According to DFT-PBE, Sn2Cu7Ag2Sb (space group P3m1) has a cell parameter a of 4.485 Å, a cell parameter along the c axis of 10.98 Å, a theoretical density of 8.853 g/cm^3 and a ⟨dNN⟩ of 2.674 Å.

At the DFT-PBEsol level, ZrBaO2Cl2 (space group P4mm) shows a cell parameter a of 3.792 Å, a cell parameter along the c axis of 7.797 Å, a theoretical density of 4.908 g/cm^3, a ⟨dNN⟩ of 2.490 Å, a shortest Zr–X distance (X in the first shell) of 2.067 Å and a longest Zr–neighbour distance in the first coordination sphere of 2.067 Å.

At the PBE+D3(BJ) level, ordered W0.75Mo0.25S2 (space group Imm2) (under uniaxial strain of -1.5% in the [100] direction) shows a cell parameter a of 3.105 Å, a b lattice parameter of 24.27 Å, a cell parameter along the c axis of 5.478 Å, a theoretical density of 7.271 g/cm^3, a ⟨dNN⟩ of 2.398 Å and a shortest W–X distance (X in the first shell) of 2.398 Å.

Experiment gives Y (P63/mmc) a = 3.66 Å (hcp, 298 K) and a density of 4.5 g/cm³ (hexagonal). According to DFT-PBEsol, hcp Y (space group P63/mmc) has a cell parameter a of 3.594 Å, a cell parameter along the c axis of 5.590 Å, a theoretical density of 4.722 g/cm^3, a ⟨dNN⟩ of 3.481 Å, a shortest Y–X distance (X in the first shell) of 3.481 Å and a longest Y–neighbour distance in the first coordination sphere of 3.594 Å.

According to DFT-PBE, NiCo2RuSi8 (space group Cm) has a cell parameter a of 12.82 Å, a b lattice parameter of 3.813 Å, a cell parameter along the c axis of 6.714 Å, a theoretical density of 5.148 g/cm^3, a ⟨dNN⟩ of 2.329 Å and a cell angle beta (conventional cell) of 99.19 degrees.

At the DFT-PBE level, ZrCo2Si6 (space group P-3m1) (-2% (11-20) biaxial strain) shows a cell parameter a of 3.651 Å, a cell parameter along the c axis of 11.02 Å, a theoretical density of 4.837 g/cm^3, a ⟨dNN⟩ of 2.311 Å, a shortest Zr–X distance (X in the first shell) of 2.707 Å and a longest Zr–neighbour distance in the first coordination sphere of 2.985 Å.

At the DFT-PBEsol level, ordered PbHf0.5Ti0.5O3 (space group P4/mmm) shows a cell parameter a of 4.041 Å, a cell parameter along the c axis of 7.992 Å, a theoretical density of 9.374 g/cm^3 and a ⟨dNN⟩ of 2.137 Å.

Experimentally, FePt (ordered FePt, P4/mmm) at ambient pressure has a = 2.719, c = 3.722 Å (small tetragonal cell). Experimentally, FePt (tetraferroplatinum, tetragonal, P4/mmm) at ambient pressure has a density of 15.16 g/cm³. At the DFT-PBE level, L10 FePt (space group P4/mmm) (at 5 GPa) shows a cell parameter a of 2.705 Å, a cell parameter along the c axis of 3.737 Å, a theoretical density of 15.24 g/cm^3, a ⟨dNN⟩ of 2.674 Å, a shortest Fe–X distance (X in the first shell) of 2.674 Å and a longest Fe–neighbour distance in the first coordination sphere of 2.705 Å.

According to DFT-PBEsol, NiCo4Fe (space group P3m1) has a cell parameter a of 2.465 Å, a cell parameter along the c axis of 12.06 Å, a theoretical density of 9.163 g/cm^3, a ⟨dNN⟩ of 2.441 Å, a shortest Co–X distance (X in the first shell) of 2.429 Å and a longest Co–neighbour distance in the first coordination sphere of 2.514 Å.

At the DFT-PBE level, Y3Fe13Si2 (space group P6/mmm) shows a cell parameter a of 5.063 Å and a cell parameter along the c axis of 11.61 Å.

Measurements on Zn2SrGe2 (I4/mmm) at ambient pressure find a = 4.391, c = 10.632 Å (powder XRD). At the DFT-PBE level, Zn2SrGe2 (space group I4/mmm) (at a pressure of 0.5 GPa) shows a cell parameter a of 4.421 Å, a cell parameter along the c axis of 10.67 Å, a theoretical density of 5.792 g/cm^3 and a ⟨dNN⟩ of 2.745 Å.

According to PBE+D3(BJ), Mo2PS2 (space group R-3m) (at a pressure of 3 GPa) has a cell parameter a of 3.100 Å, a cell parameter along the c axis of 27.33 Å, a theoretical density of 6.284 g/cm^3, a ⟨dNN⟩ of 2.388 Å, a shortest S–X distance (X in the first shell) of 2.349 Å and a longest S–neighbour distance in the first coordination sphere of 2.349 Å.

At the DFT-PBEsol level, SnMnNP (space group P3m1) (under uniaxial strain of -0.5% in the [1-100] direction) shows a cell parameter a of 3.310 Å, a cell parameter along the c axis of 6.727 Å, a theoretical density of 5.669 g/cm^3, a ⟨dNN⟩ of 2.035 Å, a shortest P–X distance (X in the first shell) of 2.192 Å and a longest P–neighbour distance in the first coordination sphere of 2.193 Å.

According to DFT-PBEsol, ordered Ge0.375Si0.625 (space group R3m) has a cell parameter a of 3.900 Å, a cell parameter along the c axis of 38.18 Å, a theoretical density of 3.550 g/cm^3 and a ⟨dNN⟩ of 2.367 Å.

According to PBE+U, NaCrVO5 (space group Pmn21) has a cell parameter a of 3.669 Å, a b lattice parameter of 5.173 Å and a cell parameter along the c axis of 11.22 Å.

According to DFT-r2SCAN, AgIn (space group P3m1) (+0.8% uniaxial strain along [0001]) has a cell parameter a of 3.206 Å, a cell parameter along the c axis of 9.515 Å, a theoretical density of 8.731 g/cm^3, a ⟨dNN⟩ of 2.914 Å, a shortest In–X distance (X in the first shell) of 2.973 Å and a longest In–neighbour distance in the first coordination sphere of 3.262 Å.

According to DFT-r2SCAN, TiWO4 (space group I-4m2) (+1.5% (001) biaxial strain) has a cell parameter a of 3.970 Å, a cell parameter along the c axis of 8.590 Å, a theoretical density of 7.255 g/cm^3, a ⟨dNN⟩ of 1.987 Å, a shortest Ti–X distance (X in the first shell) of 1.988 Å and a longest Ti–neighbour distance in the first coordination sphere of 2.085 Å.

According to DFT-PBE, ordered WGe0.2Si1.8 (space group Fmm2) (under uniaxial strain of -0.8% in the [010] direction) has a cell parameter a of 4.589 Å, a b lattice parameter of 22.74 Å, a cell parameter along the c axis of 7.918 Å, a theoretical density of 10.01 g/cm^3, a ⟨dNN⟩ of 2.607 Å and a shortest W–X distance (X in the first shell) of 2.594 Å.

At the DFT-PBEsol level, Zr2SiGe (space group Pmn21) (-1% biaxial strain in the (001) plane) shows a cell parameter a of 3.785 Å, a b lattice parameter of 6.925 Å, a cell parameter along the c axis of 5.351 Å, a theoretical density of 6.704 g/cm^3, a ⟨dNN⟩ of 2.612 Å and a shortest Zr–X distance (X in the first shell) of 2.696 Å.

According to DFT-PBE, NiPdGeSi (space group Pmm2) has a cell parameter a of 3.331 Å, a b lattice parameter of 3.373 Å, a cell parameter along the c axis of 4.984 Å, a theoretical density of 7.884 g/cm^3, a ⟨dNN⟩ of 2.389 Å and a shortest Pd–X distance (X in the first shell) of 2.399 Å.

At the DFT-PBE level, Ga3P2N (space group Cc) shows a cell parameter a of 6.340 Å, a b lattice parameter of 11.02 Å, a cell parameter along the c axis of 6.295 Å, a theoretical density of 4.550 g/cm^3, a ⟨dNN⟩ of 2.123 Å and a cell angle beta (conventional cell) of 108.9 degrees.

At the rVV10 level, AlGaBN3 (space group P-3m1) shows a cell parameter a of 3.019 Å, a cell parameter along the c axis of 21.16 Å, a theoretical density of 2.974 g/cm^3 and a ⟨dNN⟩ of 1.743 Å.

According to DFT-PBEsol, ordered Sn0.25Si0.75O2 (space group C2) (under uniaxial strain of -1.5% in the [010] direction) has a cell parameter a of 7.220 Å, a b lattice parameter of 7.068 Å, a cell parameter along the c axis of 7.235 Å, a theoretical density of 2.977 g/cm^3, a ⟨dNN⟩ of 1.652 Å and a shortest O–X distance (X in the first shell) of 1.619 Å.

At the DFT-PBEsol level, PdTiSi2 (space group Pmc21) (under uniaxial strain of -3.6% in the [001] direction) shows a cell parameter a of 3.790 Å, a b lattice parameter of 4.796 Å, a cell parameter along the c axis of 6.289 Å, a theoretical density of 6.115 g/cm^3, a ⟨dNN⟩ of 2.446 Å and a shortest Ti–X distance (X in the first shell) of 2.453 Å.

At the DFT-PBE level, Ta3Nb3Pb2 (space group R32) (+2.4% biaxial strain in the (0001) plane) shows a cell parameter a of 7.873 Å, a cell parameter along the c axis of 8.821 Å, a theoretical density of 13.00 g/cm^3, a ⟨dNN⟩ of 2.789 Å, a shortest Pb–X distance (X in the first shell) of 3.015 Å and a longest Pb–neighbour distance in the first coordination sphere of 3.034 Å.

As measured, Ag3LiO2 (Ibam) has a = 5.974, b = 9.945, c = 5.694 Å (diffraction, on the paper's own axes) and a density of 7.04 g/cm³. According to DFT-PBE, Ag3LiO2 (space group Ibam) has a cell parameter a of 6.065 Å, a b lattice parameter of 10.01 Å, a cell parameter along the c axis of 5.733 Å, a theoretical density of 6.922 g/cm^3, a ⟨dNN⟩ of 2.098 Å and a shortest O–X distance (X in the first shell) of 2.051 Å.

According to DFT-PBEsol, TiCa2GeN4 (space group I-4) has a cell parameter a of 5.374 Å, a cell parameter along the c axis of 7.588 Å, a theoretical density of 3.890 g/cm^3 and a ⟨dNN⟩ of 2.011 Å.

At the DFT-PBEsol level, Ta3CN2 (space group Amm2) (under uniaxial strain of +0.75% in the [010] direction) shows a cell parameter a of 5.815 Å, a b lattice parameter of 9.063 Å, a cell parameter along the c axis of 5.235 Å, a theoretical density of 14.03 g/cm^3, a ⟨dNN⟩ of 2.083 Å and a shortest N–X distance (X in the first shell) of 2.034 Å.

At the rev-vdW-DF2 level, ScGe2SbTe5 (space group P3m1) (under uniaxial strain of -1.6% in the [1-100] direction) shows a cell parameter a of 4.168 Å, a cell parameter along the c axis of 17.14 Å, a theoretical density of 6.056 g/cm^3, a ⟨dNN⟩ of 2.913 Å, a shortest Sb–X distance (X in the first shell) of 2.956 Å and a longest Sb–neighbour distance in the first coordination sphere of 3.265 Å.

According to DFT-PBEsol, TiV2RuO6 (space group R3) (+0.5% biaxial strain in the (0001) plane) has a cell parameter a of 4.906 Å, a cell parameter along the c axis of 14.33 Å, a theoretical density of 5.785 g/cm^3, a ⟨dNN⟩ of 1.956 Å, a shortest Ti–X distance (X in the first shell) of 1.928 Å and a longest Ti–neighbour distance in the first coordination sphere of 2.063 Å.

At the DFT-PBE level, a two-dimensional (2D) nanosheet of MoCoS2Se2 (-1.5% in-plane uniaxial strain perpendicular to the shortest lattice vector) shows a cell parameter a of 3.167 Å, a b lattice parameter of 5.744 Å, a ⟨dNN⟩ of 2.346 Å, a vertical distance between the top and bottom atoms of 3.202 Å, a shortest Co–X distance (X in the first shell) of 2.258 Å and a longest Co–neighbour distance in the first coordination sphere of 2.462 Å.

At the DFT-r2SCAN level, CdZn9 (space group Amm2) (at 5 GPa) shows a cell parameter a of 4.574 Å, a b lattice parameter of 2.693 Å, a cell parameter along the c axis of 23.12 Å, a theoretical density of 8.174 g/cm^3, a ⟨dNN⟩ of 2.617 Å and a shortest Cd–X distance (X in the first shell) of 2.693 Å.